DFT results

sphalerite zinc telluride(110) slab, 4.4 Å thin film by GGA-PBEsol → computed band gap 2.43 eV [experiment: bulk ZnTe (sphalerite, F-43m): band gap = 2.2 eV]
zinc-blende SiGe(110) slab, H-terminated 3.9 Å slab by HSE06@PBE → computed band gap 2.86 eV [experiment: Si0.5Ge0.5 (alloy, amorphous): optical gap = 1.43 eV (film, hydrogenated a-Si,Ge:H, about 50 at.% Ge, magnetron sputtered, Tauc plot)]
GeSi3O8 (space group Immm) by r2SCAN meta-GGA → computed band gap 4.29 eV
MgCdSe2 (space group I-42d) by PBE0@PBE → computed band gap 3.15 eV
SnGeSe2 (space group Pmc21) by HSE06@PBE → computed band gap 1.08 eV
Li2O (space group Fm-3m), (111) surface, 13.4 Å film by HSE06@PBE → computed band gap 4.32 eV [experiment: bulk Li2O (Fm-3m): band gap = 8.0 eV]
rhombohedral antimony triselenide (space group R-3m), free-standing 2D crystal, 1L by r2SCAN+rVV10 → computed band gap 0.82 eV [experiment: bulk Sb2Se3 (orthorhombic, Pnma): band gap = 1.2 eV]
SnSi2 (space group C2/m) by HSE06 hybrid DFT → computed band gap 0.87 eV
Pb2Sn2SeS3 (space group Fmm2) by HSE06 hybrid DFT → computed band gap 0.00 eV
hcp gadolinium(0001) slab, 8.5 Å thin film by RPBE → computed band gap 0.00 eV [experiment: bulk Gd (α, P63/mmc): band gap = 0 eV (a metal, no gap)]
AgCu2Al3(110) slab (space group P2/m), 7.1 Å thin film by GGA-PBEsol → computed band gap 0.00 eV
Mg2AgSn2(001) slab (space group I4_1/amd), 5.2 Å thin film by GGA-PBEsol → computed band gap 0.00 eV
Si5C2Ge3(100) slab (space group Imm2), 5.2 Å thin film by GGA-PBEsol → computed band gap 0.00 eV
MoNiSi (space group F-43m) by GGA-PBEsol → computed band gap 0.00 eV
HfTaSi (space group Fmmm) by GGA-PBE → computed band gap 0.00 eV
Ag2LiCl2Br(11-20) slab (space group P3m1), 7.7 Å thin film by HSE06 hybrid DFT → computed band gap 3.44 eV